First-principles data

cubic W3La2O12 (Ia-3d, #230) by r2SCAN0 (remark: without LO-TO splitting) => highest phonon wavenumber at q = 0 (without LO–TO splitting) 1027 cm⁻¹; vs measured: W3La2O12 (alpha, modulated scheelite-type, C2/c): highest zone-centre phonon 950 cm⁻¹ (powder, 300 K, Raman scattering)
Li4MgPtS4 (C2/m) by HSEsol (remark: without LO-TO splitting) => highest phonon wavenumber at q = 0 (without LO–TO splitting) 484 cm⁻¹